Computed values

At the MS2 level, InAuO (No. 123) shows a DOS near EF (about ±0.2 eV) of 0.345 states/eV per atom.

At the PBE level, a two-dimensional (2D) nanosheet of NbSeSCl2 shows an ionization potential of 5.2 eV.

At the PBE level, Ca4PBiO (No. 107) shows a mass per unit volume of 3.986 g/cc, a mean distance to the closest neighbouring atom of 2.599 Å, a unit-cell parameter a of 4.608 Å, a unit-cell edge length c of 16.33 Å and a P-site bond length averaged over the 9 nearest neighbours of 3.148 Å.

According to r2SCAN, SnCrO5 (No. 6) has a calculated smallest direct gap of 1.261 eV.

At the RPBE+SOC level, Cd2Bi (No. 191) (remark: doubtful) shows a DOS near EF (about ±0.2 eV) of 0.559 states/eV per atom.

According to PBE+D3(BJ), NiPS3 (nickel phosphorus trisulfide) (No. 12) has a volume per atom of 18 Å³/atom.

According to PBEsol, Ge5Si9 (No. 160) (biaxially strained by -4.5% in the (0001) plane, cell otherwise fixed) has a mean distance to the closest neighbouring atom of 2.307 Å, a minimum first-shell distance around Ge of 2.311 Å and a d_max from Ge to its first coordination shell of 2.353 Å.

According to r2SCAN+rVV10, zinc metasilicate ilmenite (remark: doubtful: it includes the strain energy of another functional's geometry) has a formation energy per atom of -2.5 eV per atom. Experimentally, ZnSiO3 (phase not stated) has a formation enthalpy of -294.6 kcal/mol (298 K).

According to bond-order (force field), wurtzite cadmium telluride (from an initial WZ structure) has a G_Hill of 15.79 GPa, a polycrystalline Young's modulus (Hill) of 41.47 GPa, an elastic stiffness constant C11 of 59.37 GPa, an elastic stiffness constant C12 of 27.84 GPa, an elastic stiffness constant C13 of 23.80 GPa and an elastic stiffness constant C33 of 63.43 GPa. Measurements on CdTe (F-43m) find a shear modulus of 13.9 GPa (polycrystal). Measurements on CdTe (zincblende, F-43m) find a Young's modulus of 37 GPa.

According to GW (G0W0 from PBE), rhombohedral barium titanate (remark: doubtful: the step to a band edge, which was taken from another method's bands, may not hold here) has a calculated VBM–CBM gap of 3.9 eV. As measured, BaTiO3 (tetragonal, P4mm) has a band gap of 3.2 eV (approximate).

According to SCAN, bcc tantalum has a DOS near EF (about ±0.2 eV) of 1.280 states/eV per atom and a mean carrier speed at the Fermi energy of 6.338 10⁵ m/s.

At the PBE level, HfZrO4 (HZO) (No. 7) (biaxially strained by +3% in the (001) plane, cell otherwise fixed) shows a mean distance to the closest neighbouring atom of 2.112 Å, a minimum first-shell distance around Zr of 2.091 Å and a d_max from Zr to its first coordination shell of 2.417 Å.

At the PBEsol level, Mg3Ag2S4 (No. 215) shows a mass per unit volume of 3.534 g/cc, a mean distance to the closest neighbouring atom of 2.514 Å, a unit-cell parameter a of 5.808 Å and a S-site bond length averaged over the 5 nearest neighbours of 2.515 Å.

At the GFN1-xTB (tight binding) level, Ga4P2AsSb (No. 8) (remark: without LO-TO splitting) shows a highest phonon wavenumber at q = 0 (without LO–TO splitting) of 315 cm⁻¹.

According to MEAM (force field), NiFe (R-3m) (+2% uniaxial strain along [11-20]) has a volume per atom of 12 Å³/atom. When unstrained NiFe (P4/mmm) is measured, the volume is 11.49 Å³/atom (diffraction).

According to PBEsol, InAg3O2 (No. 64) (remark: without LO-TO splitting) has a highest phonon wavenumber at q = 0 (without LO–TO splitting) of 508 cm⁻¹.

According to PET-OMAD-S (machine-learned potential), MgZnO2 (No. 166) (-0.8% (0001) biaxial strain) has a volume per atom of 9 Å³/atom.

According to CHGNet 0.3.0+D3(BJ) (machine-learned potential), tetragonal perovskite strontium zirconate has a volume per atom of 14 Å³/atom. As measured, SrZrO3 (Pnma) has a volume of 13.79 Å³/atom (diffraction).

According to PBEsol, Pb2NbSnO6 (P4mm) has a formation energy per atom of -1.8 eV per atom.

According to PET-OMat-S (machine-learned potential), HfRuN2 (No. 123) has a formation energy per atom of -0.7 eV per atom.

According to r2SCAN, a two-dimensional (2D) nanosheet of CuCl2 (copper(II) chloride) (+3% in-plane uniaxial strain perpendicular to the shortest lattice vector) (remark: doubtful) has an ionization potential of 7.1 eV.

At the PBE level, MgHfO3 (magnesium hafnate) (No. 12) shows a low-frequency dielectric constant of 10.

At the LAK level, a two-dimensional (2D) nanosheet of Bi2Te3 (bismuth telluride) shows an E_vac − E_CBM of 4.4 eV.

According to PBE, CaCdZnS3 (P3m1) (-1% biaxial strain in the (0001) plane) (remark: without LO-TO splitting) has a highest phonon wavenumber at q = 0 (without LO–TO splitting) of 332 cm⁻¹.